rhombohedral WTe3O12 in R-3 by G0W0 from r2SCAN -> computed Eg^QP (G₀W₀) 3.71 eV
Ca2PbO4 in Pbam by G0W0 from r2SCAN -> computed Eg^QP (G₀W₀) 3.13 eV; vs experiment: band gap 2.94 eV (orthorhombic, powder)